First-principles data

hybrid DFT (HSE06) gives trigonal Ta2Ba4O9 (space group P-3m1, trigonal) a calculated bandgap of 4.93 eV.
DFT-PBE gives ReP2 (space group Pnnm) (no spin) a calculated bandgap of 0.00 eV.
hybrid DFT (HSE06) predicts that Y2NiAs2 (space group P63/mmc) has a calculated bandgap of 0.00 eV.
r²SCAN+rVV10 gives TiCuSiAs (space group P4/nmm) a calculated bandgap of 0.00 eV.
hybrid DFT (HSE06) gives Li5Mg2Bi3 (space group Imm2) a calculated bandgap of 1.04 eV.
Experimentally, MnO2 (β, P42/mnm) has a band gap of 0.26 eV. r²SCANh predicts that λ-manganese dioxide has a calculated bandgap of 3.31 eV.
DFT (r2SCAN) predicts that rhombohedral Fe11Zr2Si6 (space group R-3m, rhombohedral) has a calculated bandgap of 0.00 eV.
In the lab, BaTiS3 (P63/mmc) shows a band gap of 0.27 eV (lowest infrared absorption edge). hybrid DFT (HSE06) predicts that BaNiO3-type barium titanium sulfide has a calculated bandgap of 0.06 eV.
In experiments on WSeS (P3m1), the optical gap is 1.9 eV (film, 1 layer, 0 K, photoluminescence). r²SCANh gives 2H-tungsten sulfoselenide a calculated bandgap of 1.74 eV.
hybrid DFT (HSE06) gives tetragonal AuCs3Se (space group P4/nmm, tetragonal) a calculated bandgap of 2.09 eV.
DFT (r2SCAN) gives monoclinic GeIrS (space group P21/c, monoclinic) a calculated bandgap of 0.37 eV.
r²SCAN+U gives KLaFeO4 (space group P4/nmm) a calculated bandgap of 0.66 eV.
DFT (r2SCAN) predicts that monoclinic Zr2BaO5 (space group C2/m, monoclinic) has a calculated bandgap of 3.68 eV.
hybrid DFT (HSE06) gives monoclinic potassium azide (KN3) (space group P2/m, monoclinic) a calculated bandgap of 4.93 eV.
DFT-PBE gives cubic LuNaRb2F6 (space group Fm-3m, cubic) a calculated bandgap of 5.77 eV.
hybrid DFT (HSE06) predicts that BaAg2Te2 (space group I4/mmm) has a calculated bandgap of 1.54 eV.
GW (G0W0 from HSE06) predicts that monoclinic ZnBa2H6 (space group C2, monoclinic) (start: HSE06) has a calculated bandgap of 4.68 eV.
r²SCANh predicts that orthorhombic RuSr2H4 (space group Cmcm, orthorhombic) has a calculated bandgap of 0.54 eV.
DD-r²SCANH with spin-orbit coupling predicts that hexagonal yttrium iodide (YI3) (space group P63/mmc, hexagonal) has a calculated bandgap of 3.32 eV.
DFT (r2SCAN) gives cubic Ga3Zn5Pt4 (space group P-43m, cubic) a calculated bandgap of 0.00 eV.
r²SCAN+rVV10 predicts that orthorhombic WCuCsSe4 (space group Pma2, orthorhombic) has a calculated bandgap of 1.20 eV.
GW (G0W0 from r²SCAN) gives Li3As (space group P63/mmc) a calculated bandgap of 1.77 eV.
DD-r²SCANH gives orthorhombic AlLi5S4 (space group Pmmn, orthorhombic) a calculated bandgap of 5.81 eV.
hybrid DFT (HSE06) predicts that RbAlSn2Te6 (space group P1) has a calculated bandgap of 1.56 eV.
DFT (r2SCAN) gives hexagonal BiTlPt2 (space group P-6m2, hexagonal) a calculated bandgap of 0.00 eV.
r²SCAN+U gives tetragonal PdCoK2F6 (space group P4/mmm, tetragonal) a calculated bandgap of 1.89 eV.
DFT (r2SCAN) gives NaAu2 (space group P63/mmc) a calculated bandgap of 0.00 eV.
hybrid DFT (HSE06) predicts that monoclinic MoSr3O6 (space group P21/c, monoclinic) has a calculated bandgap of 3.70 eV.
DFT-PBE predicts that tetragonal Au6GdSi2 (space group I4/mmm, tetragonal) has a calculated bandgap of 0.00 eV.
DFT (r2SCAN) predicts that hexagonal Ca10O25P6 (space group P-6, hexagonal) has a calculated bandgap of 3.49 eV.
r²SCANh gives BeClF (space group P41) a calculated bandgap of 7.71 eV.
PBE0 gives tetragonal YbClF (space group P4/nmm, tetragonal) a calculated bandgap of 4.02 eV.